Simulation summary

AgCuSnSe3 in Cm, #8, +0.75% uniaxial deformation along [100] | PBE+D3 | DOS within ~0.2 eV of EF 0.104 states/eV per atom | elastic strain energy 0.264 meV atom⁻¹ | longitudinal stress in uniaxial tension (+) or compression (−) 0.453 GPa
tetragonal lead titanium oxide in P4mm, #99, (100)-plane biaxial strain: +2.4% | DFT (PBEsol) (remark: without LO-TO splitting) | highest optical phonon frequency at Γ 685 1/cm [experimental value: unstrained PbTiO3 (tetragonal, P4mm): highest zone-centre phonon = 794 cm⁻¹ (single crystal, A1(LO3) mode, Raman)]
W2Mo2Ru3Rh in Pm, #6, -3.6% uniaxial deformation along [100] | DFT (PBEsol) | DOS within ~0.2 eV of EF 0.809 states/eV per atom | elastic strain energy 20.54 meV atom⁻¹ | longitudinal stress in uniaxial tension (+) or compression (−) -11.69 GPa
GaAl2PAs2 in P3m1, #156 | DFT (PBE) | average volume per atom 23 A^3/atom
ordered Ga0.25Al0.75Sb in R3m, #160, (0001)-plane biaxial strain: -0.75% | PET-OMat-S (machine-learned potential) | elastic strain energy 1.165 meV atom⁻¹ | direction-averaged in-plane stress σip (positive for tension) -0.836 GPa
Ta2Co2O6F in Fd-3m | PBE+U | average volume per atom 12 A^3/atom
ordered In0.5Ga0.5P in P3m1, #156, (0001)-plane biaxial strain: +1.6% | GFN1-xTB (tight binding) (remark: without LO-TO splitting) | highest optical phonon frequency at Γ 333 1/cm [experimental value: unstrained In0.5Ga0.5P (alloy, F-43m): highest zone-centre phonon = 372 cm⁻¹ (infrared transmission)]
SnCdS2 in P4/mmm, #123 | DFT (PBEsol) | average volume per atom 22 A^3/atom
PdPt3Ge2Si2 in Pm, #6 | SevenNet-0 (machine-learned potential) (remark: without LO-TO splitting) | highest optical phonon frequency at Γ 345 1/cm
ordered Sn0.5Si4.5C in P3, #143, +2% (0001) biaxial strain, out-of-plane dimension fixed | GFN1-xTB (tight binding) | orientationally averaged effective hole mass (harmonic average) 0.874 m_0 | elastic strain energy 12.21 meV atom⁻¹ | direction-averaged in-plane stress σip (positive for tension) 5.141 GPa
LaLuAl2O6 in P-3m1, #164, pressure: 3 GPa | mBJ | orientationally averaged effective hole mass (harmonic average) 3.284 m_0
CdZn2Se3 in P3m1, #156 | DFT (LDA) | average volume per atom 23 A^3/atom
BiSbSeTe2, two-dimensional crystal, uniaxial strain of +1.5% in the sheet plane, transverse to the shortest primitive vector | PBE0@PBE | theoretical band gap 1.6 eV
ordered Mg0.75Cd0.25O in Pm-3m, #221 | AM05 (remark: doubtful) | orientationally averaged effective hole mass (harmonic average) 0.727 m_0
PdSn4 in Ccce, #68 | PW91 | DOS within ~0.2 eV of EF 0.380 states/eV per atom
Ba2ScTaO6 in P4/mmm | DFT (LDA) (remark: doubtful) | orientationally averaged effective hole mass (harmonic average) 1.562 m_0